DFT results

[r2SCAN meta-GGA] NbN (P-62m): bulk elastic modulus = 300 GPa; vs observed: NbN (hexagonal epsilon-NbN, P63/mmc): bulk modulus = 373.3 GPa (ceramic, 300 K, ultrasonic interferometry)
[HSE06 + spin-orbit coupling] Al0.125Ga0.875As0.5625Sb0.4375/In0.5625Al0.1875Ga0.25As on a (001) InP substrate: conduction band offset (In0.5625Al0.1875Ga0.25As relative to Al0.125Ga0.875As0.5625Sb0.4375) = -0.358 eV, valence band offset (Al0.125Ga0.875As0.5625Sb0.4375 relative to In0.5625Al0.1875Ga0.25As) = 0.396 eV, computed bandgap of Al0.125Ga0.875As0.5625Sb0.4375 = 0.843 eV, computed bandgap of In0.5625Al0.1875Ga0.25As = 0.882 eV
[r2SCAN+rVV10] cubic CsCl(110)/rhombohedral CsGeI3(11-20) interface: W_sep = 0.138 J/m2, shortest interatomic distance across the interface = 3.53 Å, interface dipole = -0.196 eV
[r2SCAN+rVV10 with HSE06 band edges] tetragonal HfH2(101)/cubic InSb(100) contact (remark: this method failed a lab check: a barrier's change between two metals on one substrate): hole barrier height = 0.162 eV